Simulation summary

[r2SCAN+rVV10] AgRu (Pmma): cell volume per atom = 15.4 Å^3/atom
[r²SCAN] AlPtSr2 (R3m), uniaxial strain ε = +2% along [11-20]: lattice constant a = 4.318 Å, unit-cell parameter c = 25.05 Å, volumetric mass density = 4.819 g/cm³, average nearest-neighbor distance = 2.873 Å, shortest Al–neighbor distance in the first coordination shell = 2.495 Å, longest Al bond length in the first coordination shell = 2.522 Å
[OFR2] Mo2SiC (Imm2): cell volume per atom = 11.9 Å^3/atom
[PBEsol] Pt3S8 (R-3): D(E) averaged from about 0.4 eV below to about 0.4 eV above EF = 0.502 states/eV per atom, maximum zone-centre vibrational frequency of the computational cell = 444.2 cm-1
[HSE06+BSE] Be2PN3 (Cmc2_1), uniaxial strain ε = +1.5% along [001]: refractive index at λ = 589 nm from the Bethe–Salpeter equation = 2.188
[mBEEF] Mg2BaP2O8 (P-3): me* = 0.57 m_0
[r2SCAN+D3(BJ)] AuZrBr6 (P-1): lowest zone-center optical phonon frequency (negative if imaginary) = 37.49 cm-1
[r²SCAN] famatinite Cu3SbS4, biaxially strained by +1.6% in the (100) plane: cell volume per atom = 19.6 Å^3/atom [experiment: unstrained Cu3SbS4 (I-42m): volume 19.49 Å³/atom (diffraction)]
[MACE-MPA-0 (machine-learned potential)] InPd3Mg2 (R-3m): GH = 31.74 GPa, E_VRH = 84.75 GPa, elastic constant C11 = 127.6 GPa, elastic constant C12 = 49.51 GPa, elastic constant C13 = 63.76 GPa, elastic constant C33 = 174.3 GPa
[PBEsol] Zn2Co2Ge (P-3m1), uniaxial strain ε = -1.6% along [11-20]: cell volume per atom = 13.1 Å^3/atom
[PBEsol] ordered BeSn0.5Ge0.5BiAs (C2): calculated energy gap = 0.00 eV
[r2SCAN+SOC] Ta3Nb3Ru2 (I4mm): D(E) averaged from about 0.4 eV below to about 0.4 eV above EF = 0.573 states/eV per atom, enthalpy of mixing ΔH_mix from the P4/mmm end members Ta3Ru and Nb3Ru = 12.13 meV/atom